{"formula": "K₂MgGeS₄", "sg": "I-42m, tetragonal", "xc": "PET-MAD-S 1.6 (machine-learned potential)", "formation energy [eV per atom]": -1.26}
{"formula": "A15 V₃Pt", "sg": "Pm-3n, cubic", "xc": "PET-OMat-S (machine-learned potential)", "formation energy [eV per atom]": -0.43}
{"formula": "Ni₂CoCuSn₄", "sg": "P-3m1, trigonal", "xc": "DFT-r2SCAN", "formation energy [eV per atom]": -0.06}
{"formula": "YRhH₆", "sg": "R-3m, rhombohedral", "xc": "DFT-r2SCAN", "formation energy [eV per atom]": -0.46}
{"formula": "Ni₂GaS₃", "sg": "Cm, monoclinic", "case": "Cm site ordering", "xc": "WC", "remark": "doubtful: it includes the strain energy of another functional's geometry", "formation energy [eV per atom]": -0.58}
{"formula": "RbKCuAs", "sg": "P2₁/m, monoclinic", "xc": "DFT-PBEsol", "formation energy [eV per atom]": -0.30}
{"formula": "YScAl₂N₄", "sg": "I-4m2, tetragonal", "xc": "DFT-HSE06", "formation energy [eV per atom]": -1.44}
{"formula": "U₂PN₂", "sg": "I4/mmm, tetragonal", "xc": "DFT-HSE06", "formation energy [eV per atom]": -1.40}
{"formula": "MgSbSe3", "sg": "R-3", "xc": "SevenNet-0+D3(BJ) (machine-learned potential)", "formation energy [eV per atom]": -0.49}
{"formula": "TiSTe", "sg": "P2/m", "xc": "DFT-HSE06", "remark": "doubtful: it includes the strain energy of another functional's geometry", "formation energy [eV per atom]": -1.14}
{"formula": "CaLiBi", "sg": "P4/nmm", "xc": "WC", "formation energy [eV per atom]": -0.84}
{"formula": "MgHfTe₂", "sg": "P6₃/mmc, hexagonal", "xc": "DFT-HSE06", "remark": "doubtful: it includes the strain energy of another functional's geometry", "formation energy [eV per atom]": -0.80}
{"formula": "Hf5AlC2", "sg": "P-6m2", "xc": "DFT (LDA)", "remark": "doubtful: it includes the strain energy of another functional's geometry", "formation energy [eV per atom]": -0.61}
{"formula": "PbZn3Te4", "sg": "I-42m", "xc": "rVV10", "remark": "doubtful: it includes the strain energy of another functional's geometry", "formation energy [eV per atom]": -0.28}
{"formula": "CrWTiHf₂N₅", "sg": "Imm2, orthorhombic", "xc": "MACE-MPA-0 (machine-learned potential)", "formation energy [eV per atom]": -1.19}
{"formula": "ScAg₂O₄", "sg": "I4₁/a, tetragonal", "xc": "MACE-MPA-0 (machine-learned potential)", "formation energy [eV per atom]": -1.38}
{"formula": "WMoIrRh", "sg": "Pmmm, orthorhombic", "xc": "DFT-r2SCAN", "formation energy [eV per atom]": -0.25}
{"formula": "Cs4AuI2Cl", "sg": "P-1", "xc": "PET-MAD-S 1.6 (machine-learned potential)", "formation energy [eV per atom]": -1.57}
{"formula": "Sn₂Se₃Te", "sg": "R3m, rhombohedral", "xc": "DFT (LDA)", "remark": "doubtful: it includes the strain energy of another functional's geometry", "formation energy [eV per atom]": -0.12}
{"formula": "Ti₂Ag₃", "sg": "I4/mmm, tetragonal", "xc": "DFT-r2SCAN", "formation energy [eV per atom]": 0.07}
{"formula": "NaTaO₃", "sg": "Fd-3m, cubic", "xc": "DFT-r2SCAN", "remark": "doubtful: it includes the strain energy of another functional's geometry", "formation energy [eV per atom]": -2.82, "expt.": "NaTaO3 (orthorhombic perovskite, Pnma): formation enthalpy -1378 kJ/mol (powder, 298 K, oxide melt solution calorimetry with thermochemical cycle)"}
{"formula": "Ti2P", "sg": "Pnma", "xc": "DFT-PBEsol", "formation energy [eV per atom]": -1.17}
{"formula": "Sr₅Bi₂OSe", "sg": "P4/mmm, tetragonal", "xc": "LAK", "remark": "doubtful: it includes the strain energy of another functional's geometry", "formation energy [eV per atom]": -1.69}
{"formula": "Hg3Pb4S3Se4", "sg": "R3m", "xc": "DFT (LDA)", "remark": "doubtful: it includes the strain energy of another functional's geometry", "formation energy [eV per atom]": -0.47}
{"formula": "Li₃VO₄", "sg": "I4/mmm, tetragonal", "xc": "RPA@r2SCAN", "remark": "doubtful: it includes the strain energy of another functional's geometry", "formation energy [eV per atom]": -2.28}
{"formula": "PdNi₅", "sg": "P-62m, hexagonal", "xc": "DFT-PBEsol", "formation energy [eV per atom]": 0.06}
{"formula": "HfTiTa₂Se₂Te₆", "sg": "P1, triclinic", "xc": "r2SCAN+D3(BJ)", "formation energy [eV per atom]": -0.75}
{"formula": "LaYLu₂O₆", "sg": "P4/mmm, tetragonal", "xc": "mBEEF", "formation energy [eV per atom]": -3.22}
{"formula": "KGaOTe", "sg": "Pmm2, orthorhombic", "xc": "DFT-r2SCAN", "formation energy [eV per atom]": -1.15}
{"formula": "Zr₃VIn₂C₂", "sg": "P3m1, trigonal", "xc": "vdW-DF3-opt1", "formation energy [eV per atom]": -0.65}
{"formula": "Ga₆Se₃S₂", "sg": "R-3m, rhombohedral", "xc": "BEEF-vdW", "remark": "doubtful: it includes the strain energy of another functional's geometry", "formation energy [eV per atom]": -0.37}
{"formula": "Lu4ScAl5", "sg": "P4/mmm", "xc": "PET-OMat-S (machine-learned potential)", "formation energy [eV per atom]": -0.38}